With HSE06+D3, we obtain for Hg2P2Se6 in C2/c, no. 15 a volume of 24.4 Å³/atom. In the lab, it shows a volume of 25.06 Å³/atom (diffraction).
With r²SCAN, we obtain for MgVMnH6 in F-43m, no. 216 a magnetic moment of 0.22 μB/atom.